formula & symmetry & case & functional & remark & energy of formation [eV per atom] & measured \\
\hline
YB4 & P4/mbm & - & BLYP & - & -0.59 & formation enthalpy -261.7 kJ/mol, or -0.5425 eV/atom (UB4 type, 298 K, reaction calorimetry with Pt) \\
CsCdInTe3 & C2/c & - & optB86b-vdW & - & -0.62 & - \\
Sr2Co2O5 & Ima2 & - & DFT (PBE) & - & -1.80 & - \\
BaCuSeF & P4/nmm & - & DFT (PBE) & - & -2.03 & - \\
beta-MgMoO4 & C2/m & - & DFT (r2SCAN) & - & -2.49 & formation enthalpy -1401.2 kJ/mol (298 K) \\
AlB2-type CrB2 & - & - & hybrid DFT (HSE06) & - & -0.27 & formation enthalpy -125.4 kJ/mol (298 K) \\
K2ZnSn2Se6 & P4/ncc & - & r2SCAN+rVV10, corrected for spin-orbit coupling & - & -0.86 & - \\
cubic ZrC & - & on the r2SCAN structure & RPA & from hcp Zr & -1.00 & formation enthalpy -45 kcal/mol (NaCl type) \\
α-MoSi2 & I4/mmm & - & hybrid DFT (HSE06) & - & -0.55 & formation enthalpy -132 kJ/mol (298 K, Knudsen effusion) \\
yttrium iron garnet (Y3Fe5O12) & - & - & PBE0 & - & -2.55 & formation enthalpy -4980 kJ/mol (cubic garnet, powder, 298 K, oxide melt drop solution calorimetry) \\
rock-salt CaS & Fm-3m & - & optB88-vdW & - & -2.39 & formation enthalpy -480 kJ/mol (298 K) \\
Sr(OH)2 & Pnma & - & DFT (r2SCAN) & - & -1.97 & formation enthalpy -959.4 kJ/mol (298 K) \\